First-principles data

When SnGe6Si in I-4 is calculated with DFT (LDA), the lowest optical phonon at the zone centre (negative if imaginary) is 74.39 cm⁻¹. When cubic Ti in Pm-3n, No. 223 is calculated with DFT-PBEsol, the calculated band gap is 0.00 eV. In experiments on Ti (hexagonal), the band gap is 0 eV (a metal, no gap). We ran HSE03 on monoclinic Hg2Cd4TeSSe4 in Cm, No. 8 and found that its hole mass (harmonic mean over directions) is 0.156 m_e and its energy of mixing from HgCd2SSe2 and HgCd2TeSe2 in the P3m1 structure is 1.378 meV/atom. When tetragonal MgLaY intermetallic in I4mm, No. 107 ([110], [001] shear strain component = +2.25%) is calculated with hybrid DFT (HSE06), the density of states within about 0.4 eV of the Fermi level is 0.988 states/eV per atom, the energy relative to the unstrained cell is 1.665 meV/atom and the shear stress is 0.763 GPa. We ran r²SCAN+D3(BJ) on InGa3Te3Se in P3m1 (-0.75% biaxial strain in the (0001) plane) (remark: without LO-TO splitting) and found that its top optical phonon is 291 cm⁻¹. We ran SOGGA on monoclinic BeCu2GeSeS3 in Cm, No. 8 and found that its energy of mixing from BeCu2GeS4 and BeCu2GeSe4 in the I-42m structure is 4.088 meV/atom. We ran DFT-PBEsol on orthorhombic potassium palladium platinum hydride K4PdPtH4 in Cmmm, No. 65 (remark: doubtful) and found that its hole mass (harmonic mean over directions) is 0.457 m_e. When tetragonal iron zinc germanide Fe6ZnGe in P4/mmm, No. 123 (biaxially strained by +1.6% in the (001) plane) is calculated with DFT (r2SCAN), the lowest optical phonon at the zone centre (negative if imaginary) is 159.8 cm⁻¹. When rhombohedral In2Ga2P3Bi in R3m, No. 160 is calculated with PET-OMAD-S (machine-learned potential), the volume is 25.4 Å³ per atom. We ran DFT (r2SCAN) on orthorhombic AuAg intermetallic in Pmmn, No. 59 and found that its bulk modulus is 127 GPa. We ran DFT (r2SCAN) on trigonal TiVSeTe3 in P3m1, No. 156 and found that its density of states within about 0.2 eV of the Fermi level is 0.298 states/eV per atom, its spin polarisation near the Fermi level is 44.40 % and its largest spin moment on one atom is 1.327 μB. We ran rMGGAC on SrAl2S2Se2 in Cccm and found that its mean electron mass is 0.74 electron masses. We ran LAK on PtGeSi in Imm2 and found that its density of states within about 0.2 eV of the Fermi level is 0.401 states/eV per atom and its mean Fermi velocity is 8.884 10⁵ m/s. We ran optB88-vdW on hexagonal MoP (+1.5% (0001) biaxial strain, out-of-plane dimension fixed) and found that its resistivity times mean free path, ρλ (in the basal plane) is 13.15 10⁻¹⁶ Ω m², its resistivity times mean free path, ρλ (along c) is 9.353 10⁻¹⁶ Ω m², its energy relative to the unstrained cell is 8.570 meV/atom and its mean in-plane stress, positive in tension is 6.295 GPa. We ran DFT (r2SCAN) on monoclinic ordered TlCu3Se0.5S1.5 in Cm, No. 8 and found that its mean distance from Se to its 4 nearest neighbours is 2.466 Å and its mean distance from S to its 4 nearest neighbours is 2.301 Å. We ran DFT (r2SCAN) on triclinic MgInAlSeS3 in P1, No. 1 and found that its mean electron mass is 0.29 electron masses. When Ti6Mn3Tl2In in Cmmm is calculated with rSCAN (remark: doubtful: it includes the strain energy of another functional's geometry), the energy of mixing from Ti2MnIn and Ti2MnTl in the P4/mmm structure is 1.225 meV/atom. We ran DFT (r2SCAN) on monoclinic ordered Sn0.25Si0.25Ge0.5 in Pm, No. 6 (uniaxial strain ∥ [010]: -1%) (remark: without LO-TO splitting) and found that its top optical phonon is 385 cm⁻¹. When orthorhombic Mo2Ru3Ag2Rh intermetallic in Amm2, No. 38 is calculated with optPBE-vdW, the calculated band gap is 0.00 eV. We ran TASK on orthorhombic lanthanum aluminum tantalum oxide LaAlTa2O8 in Imm2, No. 44 and found that its calculated band gap is 4.11 eV. We ran DFT (r2SCAN) on hexagonal TaCuNi intermetallic in P63/mmc, No. 194 (in the TaIrNi lattice) and found that its calculated band gap is 0.00 eV. When rhombohedral titanium niobium tungsten nitride Ti2NbW3N6 in R3, No. 146 is calculated with DFT (r2SCAN) (remark: doubtful: differences from other cells or methods may come from unequal k-meshes, smearings or other settings), the resistivity from phonons at 300 K (in the basal plane) is 23.31 μΩ cm, the resistivity from phonons at 300 K (along c) is 52.79 μΩ cm, the electron-phonon coupling constant λ is 0.592 and the electrons' mean free path at 300 K is 4.732 nm. We ran DFT (r2SCAN) on orthorhombic ordered Si0.5Sn0.5 in Amm2, No. 38 and found that its lowest optical phonon at the zone centre (negative if imaginary) is 31.83 cm⁻¹. When tetragonal strontium copper oxide SrCu2O2 in I41/amd, No. 141 is calculated with MACE-MPA-0 (machine-learned potential), the energy of formation is -1.48 eV per atom. When monoclinic palladium platinum silver sulfide PdPt3Ag2S6 in C2/m, No. 12 is calculated with hybrid DFT (HSE06), the mean distance from Pd to its 4 nearest neighbours is 2.326 Å and the mean distance from Pt to its 4 nearest neighbours is 2.347 Å. We ran DFT-PBEsol on trigonal palladium indium antimonide Pd9InSb2 in P-3m1, No. 164 ([0001], [1-100] shear strain component = +2.25%) and found that its density of states within about 0.4 eV of the Fermi level is 0.381 states/eV per atom, its energy relative to the unstrained cell is 1.330 meV/atom and its shear stress is 1.191 GPa. We ran hybrid DFT (HSE06) on cubic Cr2Co intermetallic in Fd-3m, No. 227 (remark: without LO-TO splitting) and found that its top optical phonon is 310 cm⁻¹. When hexagonal Mo6As5P in P-62m, No. 189 is calculated with DFT-PBEsol, the longitudinal speed of sound in a polycrystal is 6.464 km/s, the transverse speed of sound in a polycrystal is 3.681 km/s and the elastic Debye temperature is 488.4 K. We ran DFT (r2SCAN) on orthorhombic LaTaN2O in Fmm2, No. 42 and found that its mean electron mass is 0.40 electron masses. We ran DFT (r2SCAN) on rhombohedral ordered Mg0.4Cd0.6S0.6Se0.4 in R3m, No. 160 (+3% (0001) biaxial strain, out-of-plane dimension fixed) and found that its lowest optical phonon at the zone centre (negative if imaginary) is 30.12 cm⁻¹. When hexagonal Zr3Cu2AuAl3 intermetallic in P-62m, No. 189 is calculated with DFT (r2SCAN), the density of states within about 0.2 eV of the Fermi level is 0.327 states/eV per atom. We ran r²SCAN+D3(BJ) on rhombohedral strontium iodide SrI2 in R-3m, No. 166 and found that its volume is 45.9 Å³ per atom. In the lab, SrI2 (Pbca) shows a volume of 41.18 Å³/atom (diffraction).